Computed values

## orthorhombic silver tetrathioarsenate (Pmn2<sub>1</sub>, No. 31), Na<sub>Ag</sub> (site 2 of 2), on 1 of 12 sublattice sites
evGW0@r2SCAN results
calculated widest gap near the Fermi level: 1.503 eV
calculated gap between filled and empty levels: 1.503 eV

## orthorhombic MoPt<sub>2</sub>Si<sub>3</sub> (molybdenum platinum silicide) (Pmc2<sub>1</sub>, No. 26)
MACE-MPA-0 (machine-learned potential) results
volume: 14.7 Å³/atom
observed: volume 14.57 Å³/atom (293 K, diffraction)

## orthorhombic AgCNS (Pnnm, No. 58), Sn<sub>Ag</sub>, on 1 of 8 sublattice sites
GAM results
net spin moment of the cell: 0.999 μB
largest spin moment on one atom: 0.266 μB

## La2Au3Zn4Ga (P-4m2), In substituting for Zn (site 1 of 3), 1 in 16
HSE06 results
density of states within about 0.4 eV of the Fermi level: 0.507 states/eV per atom

## hexagonal W<sub>2</sub>Mo<sub>3</sub>N<sub>5</sub> (tungsten molybdenum nitride) (P-6m2, No. 187)
HSE12 results
density of states within about 0.4 eV of the Fermi level: 0.424 states/eV per atom

## tetragonal intermetallic IrRhNi<sub>2</sub>Al<sub>4</sub>(110) surface (P4/mmm, No. 123), 6.2 Å thick layer
HSE06 results
remark: doubtful
density of states within about 0.2 eV of the Fermi level: 0.347 states/eV per atom

## trigonal intermetallic PdAuIn<sub>2</sub>(10-10) surface (P-3m1, No. 164), 14.5 Å thick layer
BLYP results
work function: 3.46 eV

## K2NiF4-type dibarium stannate(100) surface, 8.3 Å thick layer
MS1 results
ionization energy: 4.11 eV

## fergusonite-type calcium molybdenum oxide, Re<sub>Mo</sub>, on 1 of 4 sublattice sites
r²SCAN results
net spin moment of the cell: 1 μB
largest spin moment on one atom: 0.411 μB

## Hf9TiN4 (P-1), close pair
r2SCAN-L results
remark: doubtful: it includes the strain energy of another functional's geometry
interaction energy of the pair (negative for attraction): -0.027 eV

## 2H-niobium(IV) selenide, P<sub>Se</sub>, on 1 of 16 sublattice sites
rev-vdW-DF2 results
substitution energy: 1.11 eV

## cubic LaCu<sub>7</sub>O<sub>12</sub> (lanthanum copper oxide) (Im-3, No. 204)
r²SCAN results
density of states within about 0.4 eV of the Fermi level: 0.378 states/eV per atom

## hexagonal CuAuO<sub>2</sub> (copper gold oxide) (P6<sub>3</sub>/mmc, No. 194), (10-10)-oriented surface, 7.7 Å thick layer
r²SCAN results
surface energy: 0.62 J/m2

## tetragonal Rh<sub>2</sub>NiPtGe<sub>2</sub> (rhodium nickel platinum germanide) (P-4m2, No. 115)
HSE06 results
calculated band gap: 0.00 eV

## rhombohedral Cd<sub>2</sub>HgO<sub>3</sub> (cadmium mercury oxide) (R-3m, No. 166), Tl<sub>Cd</sub>, on 1 of 8 sublattice sites
r2SCAN+SOC results
remark: doubtful: it includes the strain energy of another functional's geometry
substitution energy: 1.42 eV

## Ga2Se2S3 (Cm)
PET-MAD-S 1.6 (machine-learned potential) results
volume: 23.2 Å³/atom

## tetragonal HfZr<sub>2</sub>TiN<sub>4</sub> (hafnium zirconium titanium nitride) (P4mm, No. 99), (110)-oriented surface, 11.2 Å thick layer
r²SCAN results
mean distance to the nearest neighbour: 2.165 Å
distance between the film's outermost nuclei: 9.286 Å
shortest distance between two atoms: 2.054 Å

## tetragonal intermetallic Sr<sub>3</sub>Ir<sub>4</sub>Sn<sub>4</sub> (I-42m, No. 121), neutral Sn<sub>Ir</sub>, pure-element reservoirs, 33-atom supercell
vdW-DF-C09 results
remark: doubtful: it includes the strain energy of another functional's geometry
formation energy: 1.01 eV

## tetragonal intermetallic CaMgAg<sub>4</sub>Au (I-4m2, No. 119)
PET-OMAD-S (machine-learned potential) results
elastic constant C44: 21.83 GPa
highest zone-centre vibration of the computed cell: 298.3 cm⁻¹
energy of mixing from CaMgAg5 and CaMgAu5 in the I-4m2 structure: 1.040 meV/atom
Poisson's ratio (Hill average): 0.341
longitudinal speed of sound in a polycrystal: 3.688 km/s
transverse speed of sound in a polycrystal: 1.814 km/s

## MgHfPtZn (F-43m)
r²SCAN results
lattice constant a: 6.463 Å
density: 11.40 g/cm³
mean distance to the nearest neighbour: 2.799 Å
shortest distance between two atoms: 2.799 Å

## hexagonal SrCuSb (strontium copper antimonide) (P6<sub>3</sub>/mmc, No. 194), Lu<sub>Sr</sub>, doped with 12.5% lutetium
HSE06 results
density of states within about 0.4 eV of the Fermi level: 0.309 states/eV per atom

## tetragonal intermetallic HfZr<sub>2</sub>Cu (P4/mmm, No. 123)
optB88-vdW results
remark: doubtful: it includes the strain energy of another functional's geometry
formation energy: -0.12 eV/atom

## hexagonal Hf<sub>2</sub>NbB<sub>6</sub> (hafnium niobium boride) (P6/mmm, No. 191)
OFR2 results
density of states within about 0.4 eV of the Fermi level: 0.217 states/eV per atom

## monoclinic GeNi<sub>3</sub>RuSi (Pm, No. 6)
optB88-vdW results
remark: doubtful: it includes the strain energy of another functional's geometry
energy of mixing from RuNi3Ge2 and RuNi3Si2 in the Pmc21 structure: 4.232 meV/atom